We ran GGA-PBE on cubic cadmium telluride and found that its computed lowest direct bandgap is 0.742 eV. As measured, it has a band gap of 1.56 eV (zincblende, 300 K).

When LiCuH2 [No. 122] is calculated with PBE+D3(BJ), the computed lowest direct bandgap is 2.580 eV.

When a sheet of sodium hexachloroniobate (NaNbCl6) [No. 14] (1L) is calculated with HSE06@PBE, the computed lowest direct bandgap is 3.932 eV.

We ran revTPSS on the (110) surface of NaNO2 [Imm2] (15.2 Å film) and found that its computed lowest direct bandgap is 2.730 eV. As measured, bulk NaNO2 (Imm2) has an optical gap of 3.22 eV (77 K, optical absorption onset).

When potassium hexafluorobromate (KBrF6) [No. 148] is calculated with GGA-PBEsol, the computed lowest direct bandgap is 3.918 eV.

When ZrTiN2O [Cc] is calculated with r2SCAN+rVV10, the computed lowest direct bandgap is 2.144 eV.

We ran HSE06@PBE on Bi2Se3 [Pnma] and found that its computed lowest direct bandgap is 1.457 eV. Experiment gives Bi2Se3 (tetradymite, R-3m) a band gap of 0.27 eV (298 K).

We ran HSE on InAlPAs(11-20) surface [No. 160] (8.1 Å thick film) and found that its computed lowest direct bandgap is 2.356 eV.

When the (010) facet of thallium metavanadate (TlVO3) [No. 57] (11.0 Å thick film) is calculated with AM05, the computed lowest direct bandgap is 2.727 eV.

We ran GGA-PBE on cubic gallium(III) nitride and found that its computed lowest direct bandgap is 1.878 eV. In experiments on GaN (F-43m), the band gap is 3.3 eV (zincblende, 0 K, direct).

We ran GLLB-SC on Sc2TiSiO7 [Cm] and found that its computed lowest direct bandgap is 6.847 eV.

We ran MS2 on In2GaAlAs4(010) surface [No. 8] (6.3 Å thick film) and found that its computed lowest direct bandgap is 0.775 eV.